DFT results

crystal & symmetry & lab value & functional & remark & top optical phonon [cm-1] \\
\hline
CaV$_{2}$O$_{5}$ & #63 & CaV2O5 (Pmmn): highest zone-centre phonon 956 cm⁻¹ (unpolarized infrared reflectivity) & r2SCAN+U & without LO-TO splitting & 1011 \\
KYS$_{2}$ & #166 & - & r2SCAN+rVV10 & without LO-TO splitting & 277 \\
orthorhombic lanthanum dititanate & #36 & - & r2SCAN & without LO-TO splitting & 817 \\
β-lithium metagallate & - & - & r2SCAN & without LO-TO splitting & 715 \\